DFT results

Cr2AlB2 MAB phase
functional: r2SCAN meta-GGA
net magnetic moment: 0.00 μB per atom

27R-SiC
functional: HSE06 (on a learned potential's structures, which DFT didn't relax again where its forces were small, with any size correction from that potential's own relaxations, and in HSE06's lattice)
migration barrier for interstitial Cu along the easiest path, by HSE06: 1.73 eV

Y6ZnS4 in Cmcm, No. 63
functional: r2SCAN meta-GGA
density: 4.77 g/cm³
energy above competing phases: -8 meV/atom
cohesive energy: 5.21 eV/atom
states at Fermi level: 0.56 per eV per atom

K4CuCl5 in C2/m
functional: r2SCAN meta-GGA
volume: 30.9 Å³ per atom

Zn8Ti12N9 in P-3
functional: r2SCAN meta-GGA
formation energy: -1.28 eV per atom

G-La2Si2O7 in P21/c
functional: r2SCAN meta-GGA
volume: 14.3 Å³ per atom
measured: La2Si2O7 (P-1): volume 13.17 Å³/atom (diffraction)

CsLaRu4As4 in P4/mmm, No. 123
functional: r2SCAN meta-GGA
bulk modulus: 67 GPa

K3Ca12Bi4Se3Br9 in R32, (12-32) surface
functional: r2SCAN meta-GGA
surface energy: 0.41 J/m²

La3CBi in Cmmm, (110) surface
functional: r2SCAN meta-GGA
surface energy: 0.63 J/m²

Na3MgP2O6N in P2_1, No. 4, non-spin-polarized
functional: r2SCAN+rVV10
density: 2.84 g/cm³
cohesive energy: 4.96 eV/atom

Tm2Te3 in Fddd, No. 70
functional: r2SCAN meta-GGA
remark: 4f moments left out
net magnetic moment: 0.00 μB per atom

Y2Be2MnSi2O10 in P2_1/c, No. 14
functional: r2SCAN+U
formation energy: -3.31 eV per atom